Simulation summary

Crystal	Symmetry	System	experiment	Functional	Result
HfNi4P2	P42/mnm	(201) surface, no spin	-	r2SCAN	γ_surf 1.97 J m⁻²
Sc3Tc	P63/mmc	-	-	r2SCAN	average volume per atom 19.9 Å³ per atom
CeMoO4	C2/c	-	-	r2SCAN	maximum magnetic moment on an individual atom 0.78 Bohr magnetons; magnetic polarization J 0.30 T; abs(P(EF)) 100 %; energetic preference for ferromagnetism over the lowest-lying alternative ordering 6 meV per magnetic atom
pyrochlore scandium pyrogermanate	-	-	-	r2SCAN	calculated band-gap energy 4.26 eV
Zn8In8Al7BO32	Fmm2	(001) surface	-	r2SCAN	γ_surf 1.24 J m⁻²
Ba3Pt4Bi4	Immm	-	-	r2SCAN	formation enthalpy -0.77 eV per atom
SrSiN2	P21/c	-	-	the study of doping limits (r2SCAN+rVV10, against HSE06's band edges)	n-type doping limit below the CBM 0.33 eV; EF − EV at the p-type doping limit -0.01 eV; larger of the doping-limit offsets EC − E_lim(n) and E_lim(p) − EV 0.33 eV
P2Te3	R-3m	-	-	r2SCAN+D4	D_calc 5.66 g/cm^3; E_hull (compound itself excluded from the hull) 195 meV/atom
(311)-oriented cubic Laves phase CaPt2 surface	-	-	-	PBEsol	γ_surf 1.51 J m⁻²
(20-21)-oriented La3Pd2Cu3 surface	P-62m	-	-	r2SCAN	γ_surf 0.86 J m⁻²
magnesium antimonate	P-31m	-	-	r2SCAN	net magnetization 0.00 Bohr magnetons per atom
vacancy-ordered double perovskite cesium zirconium chloride	-	-	Cs2ZrCl6 (Fm-3m): optical gap 4.77 eV (nanostructure, UV-visible absorption onset)	r2SCAN+rVV10	calculated band-gap energy 4.04 eV